First-principles data

According to PET-OMAD-S (machine-learned potential), L10 TiGa (P4/mmm) has an arithmetic mean of the Voigt and Reuss shear moduli of 61.32 GPa, a VRH-averaged elastic modulus E of 156.0 GPa, an elastic constant C11 of 175.6 GPa, an elastic constant C12 of 71.55 GPa, an elastic constant C13 of 87.46 GPa and an elastic constant C33 of 185.0 GPa. According to rSCAN, rock-salt TlBr has an arithmetic mean of the Voigt and Reuss shear moduli of 6.49 GPa, a VRH-averaged elastic modulus E of 17.55 GPa, an elastic constant C11 of 44.88 GPa, an elastic constant C12 of 7.06 GPa and an elastic constant C44 of 2.55 GPa. Experimentally, TlBr (Pm-3m) has a shear modulus of 8.8 GPa and a Young's modulus of 23 GPa. According to SevenNet-0 (machine-learned potential), MnPt₃ (Pm3̄m) (at the lattice parameters of MnCo₃) has an arithmetic mean of the Voigt and Reuss shear moduli of 187.3 GPa, a VRH-averaged elastic modulus E of 469.1 GPa, an elastic constant C11 of 448.6 GPa, an elastic constant C12 of 249.2 GPa, an elastic constant C44 of 285.3 GPa and a Poisson's ratio (Voigt–Reuss–Hill average) of 0.252. According to CHGNet 0.3.0 (machine-learned potential), antifluorite Mg₂Pb (at the lattice parameters of Mg₂Sn) has an arithmetic mean of the Voigt and Reuss shear moduli of 1.92 GPa, a VRH-averaged elastic modulus E of 5.66 GPa, an elastic constant C11 of 37.62 GPa, an elastic constant C12 of 33.13 GPa, an elastic constant C44 of 1.73 GPa and a Poisson's ratio (Voigt–Reuss–Hill average) of 0.473. In the lab, unstrained Mg2Pb (Fm-3m) shows a shear modulus of 28.3 GPa, a Young's modulus of 68.2 GPa, a C11 of 71.7 GPa, a C12 of 22.1 GPa, a C44 of 30.9 GPa and a Poisson's ratio of 0.21. According to GFN1-xTB (tight binding), SnSi3C4 (P3m1) has an arithmetic mean of the Voigt and Reuss shear moduli of 118.8 GPa, a VRH-averaged elastic modulus E of 297.1 GPa, an elastic constant C11 of 394.9 GPa, an elastic constant C12 of 128.7 GPa and an elastic constant C13 of 80.73 GPa. According to DFT (r2SCAN), SnO2 (Pbcn) (on the lattice of PbO2) has an arithmetic mean of the Voigt and Reuss shear moduli of 70.15 GPa, a VRH-averaged elastic modulus E of 166.5 GPa, a Poisson's ratio (Voigt–Reuss–Hill average) of 0.187, a longitudinal acoustic velocity (polycrystalline average) of 5.484 km s⁻¹ and a transverse sound velocity v_t of the polycrystalline aggregate of 3.404 km s⁻¹. Measurements on unstrained SnO2 (P42/mnm) find a shear modulus of 101.8 GPa (single crystal, average of measured elastic constants), a Young's modulus of 263 GPa (298 K), a Poisson's ratio of 0.291 (polycrystal, 293 K) and a transverse speed of sound of 3.809 km/s (single crystal, Voigt-Reuss-Hill average of ultrasonic elastic constants). Measurements on unstrained SnO2 (rutile, P42/mnm) find a longitudinal speed of sound of 7.02 km/s. At the PET-OMat-S (machine-learned potential) level, PbSiGe₂ (P4̄m2) shows an arithmetic mean of the Voigt and Reuss shear moduli of 24.35 GPa, a VRH-averaged elastic modulus E of 62.57 GPa, an elastic constant C11 of 82.54 GPa, an elastic constant C12 of 29.35 GPa, an elastic constant C13 of 35.82 GPa and an elastic constant C33 of 69.21 GPa. According to rev-vdW-DF2, NiBr₂ (R3̄m) has an arithmetic mean of the Voigt and Reuss shear moduli of 14.62 GPa, a VRH-averaged elastic modulus E of 37.18 GPa, an elastic constant C11 of 84.36 GPa, an elastic constant C12 of 24.65 GPa, an elastic constant C13 of 9.56 GPa and an elastic constant C33 of 28.27 GPa. At the SevenNet-l3i5 (machine-learned potential) level, ZrGeO₄ (P2₁) (remark: doubtful) shows an arithmetic mean of the Voigt and Reuss shear moduli of 64.58 GPa, a VRH-averaged elastic modulus E of 173.0 GPa, a Poisson's ratio (Voigt–Reuss–Hill average) of 0.340, a longitudinal acoustic velocity (polycrystalline average) of 6.882 km s⁻¹, a transverse sound velocity v_t of the polycrystalline aggregate of 3.393 km s⁻¹ and a Debye temperature Θ_D from the average sound velocity of 506.3 K. At the SevenNet-0 (machine-learned potential) level, V₃Sb₇ (Im3̄m) shows an arithmetic mean of the Voigt and Reuss shear moduli of 19.66 GPa, a VRH-averaged elastic modulus E of 53.97 GPa, an elastic constant C11 of 96.06 GPa, an elastic constant C12 of 57.91 GPa, an elastic constant C44 of 20.06 GPa and a Poisson's ratio (Voigt–Reuss–Hill average) of 0.373. At the MACE-MPA-0 (machine-learned potential) level, HfZrNb2Si8 (Imm2) shows an arithmetic mean of the Voigt and Reuss shear moduli of 95.92 GPa, a VRH-averaged elastic modulus E of 239.4 GPa, a Poisson's ratio (Voigt–Reuss–Hill average) of 0.248, a longitudinal acoustic velocity (polycrystalline average) of 6.915 km s⁻¹, a transverse sound velocity v_t of the polycrystalline aggregate of 4.004 km s⁻¹ and a Debye temperature Θ_D from the average sound velocity of 528.0 K. According to SevenNet-l3i5 (machine-learned potential), Rb₂Hf₂O₅ (P4/mmm) has an arithmetic mean of the Voigt and Reuss shear moduli of 42.80 GPa, a VRH-averaged elastic modulus E of 110.8 GPa, an elastic constant C11 of 169.7 GPa, an elastic constant C12 of 125.2 GPa, an elastic constant C13 of 42.61 GPa and an elastic constant C33 of 109.9 GPa.